DFT results

rhombohedral In2CO (R-3m, no. 166) was studied in BEEF-vdW, where its density of electronic states g(E) within roughly 0.2 eV on either side of the Fermi level equals 0.170 states/eV per atom.

Within SOGGA, MnPd2In (Fm-3m) (+1.5% biaxial strain in the (001) plane) is found to have a density of electronic states g(E) within roughly 0.2 eV on either side of the Fermi level of 0.493 states/eV per atom, a mean Fermi velocity ⟨v_F⟩ of 6.723 10⁵ m/s, a spin polarisation near the Fermi level of -24.72 %, a largest local magnetic moment (spin contribution) of 3.857 μB, an E_strain of 0.690 meV/atom and an avg. in-plane stress (+ = tension) of 0.442 GPa. In experiments on unstrained MnPd2In (Fm-3m), the ordered moment is 4.3 μB (powder, for Mn, neutron diffraction).

orthorhombic CaLaPt4 intermetallic (Immm, no. 71) was studied in HSE06, where its density of electronic states g(E) within roughly 0.2 eV on either side of the Fermi level equals 0.694 states/eV per atom.

Within PBEsol, tetragonal AuPd4 intermetallic (I4/mmm, no. 139) is found to have a density of electronic states g(E) within roughly 0.2 eV on either side of the Fermi level of 1.252 states/eV per atom.

tetragonal WRu2Ni intermetallic (P4/mmm, no. 123) (+1% [001] uniaxial strain) was studied in optB86b-vdW, where its density of electronic states g(E) within roughly 0.2 eV on either side of the Fermi level equals 0.639 states/eV per atom, its mean Fermi velocity ⟨v_F⟩ equals 4.369 10⁵ m/s, its E_strain equals 0.949 meV/atom and its uniaxial normal stress (compression negative) equals 2.408 GPa.

Within PBEsol, trigonal MgAu2ZnGa intermetallic (P3m1, no. 156) is found to have a density of electronic states g(E) within roughly 0.2 eV on either side of the Fermi level of 0.245 states/eV per atom, a G_H of 22.94 GPa, a Hill-averaged Young's modulus of 63.61 GPa, a C11 of 125.5 GPa, a C12 of 57.29 GPa and a C13 of 73.67 GPa.

Within r2SCAN+SOC, trigonal BaSi2 (-2.4% [11-20] uniaxial strain, lateral dimensions fixed) is found to have a density of electronic states g(E) within roughly 0.2 eV on either side of the Fermi level of 0.287 states/eV per atom, a mean Fermi velocity ⟨v_F⟩ of 5.780 10⁵ m/s, an E_strain of 5.950 meV/atom and a uniaxial normal stress (compression negative) of -3.203 GPa.

hexagonal YCu2Ga3 intermetallic (P6/mmm, no. 191) was studied in PBEsol, where its density of electronic states g(E) within roughly 0.2 eV on either side of the Fermi level equals 0.274 states/eV per atom, its G_H equals 54.57 GPa, its Hill-averaged Young's modulus equals 139.4 GPa, its C11 equals 160.5 GPa, its C12 equals 73.31 GPa and its C13 equals 68.91 GPa.

Within r2SCAN, cubic HfPtCuIn intermetallic (F-43m, no. 216) is found to have a density of electronic states g(E) within roughly 0.2 eV on either side of the Fermi level of 0.343 states/eV per atom, a mean Fermi velocity ⟨v_F⟩ of 4.942 10⁵ m/s, a direction-averaged Drude plasma frequency of 3.584 eV and a direction-averaged resistivity scaling figure of merit (ρ_0λ) of 19.87 10⁻¹⁶ Ω m².

Within PBEsol, orthorhombic MgAgAl intermetallic (Cmcm, no. 63) (in the unit cell of MgCuAl) is found to have a density of electronic states g(E) within roughly 0.2 eV on either side of the Fermi level of 0.281 states/eV per atom, a direction-averaged Drude plasma frequency of 6.600 eV and a direction-averaged resistivity scaling figure of merit (ρ_0λ) of 11.47 10⁻¹⁶ Ω m².

Within r2SCAN, MoRu2 (P63/mmc) is found to have a density of electronic states g(E) within roughly 0.2 eV on either side of the Fermi level of 0.910 states/eV per atom, a direction-averaged Drude plasma frequency of 6.929 eV, a bare in-plane plasma frequency ω_p,ab of 7.174 eV, a Drude plasma energy ħω_p along the c axis of 6.411 eV, a direction-averaged resistivity scaling figure of merit (ρ_0λ) of 5.980 10⁻¹⁶ Ω m² and an ab-plane ρ × λ of 5.536 10⁻¹⁶ Ω m².

Within HSE06, ZnLaSn (P4/nmm) is found to have a density of electronic states g(E) within roughly 0.2 eV on either side of the Fermi level of 0.432 states/eV per atom.

A15 Ti3Hg was studied in r2SCAN, where its density of electronic states g(E) within roughly 0.2 eV on either side of the Fermi level equals 0.791 states/eV per atom.

tetragonal ZrZn2Ga intermetallic (I4/mmm, no. 139) (in the unit cell of ZrAu2Ga) was studied in PBEsol, where its density of electronic states g(E) within roughly 0.2 eV on either side of the Fermi level equals 0.533 states/eV per atom, its mean Fermi velocity ⟨v_F⟩ equals 5.028 10⁵ m/s, its direction-averaged Drude plasma frequency equals 4.936 eV, its bare in-plane plasma frequency ω_p,ab equals 4.607 eV, its Drude plasma energy ħω_p along the c axis equals 5.534 eV and its direction-averaged resistivity scaling figure of merit (ρ_0λ) equals 11.67 10⁻¹⁶ Ω m².

γ′-TiCo3 was studied in PBEsol, where its density of electronic states g(E) within roughly 0.2 eV on either side of the Fermi level equals 1.396 states/eV per atom, its mean Fermi velocity ⟨v_F⟩ equals 2.264 10⁵ m/s, its spin polarisation near the Fermi level equals -34.69 % and its largest local magnetic moment (spin contribution) equals 0.892 μB.

Ti5Mo4Al (P4/mmm) was studied in r2SCAN+SOC, where its density of electronic states g(E) within roughly 0.2 eV on either side of the Fermi level equals 1.291 states/eV per atom.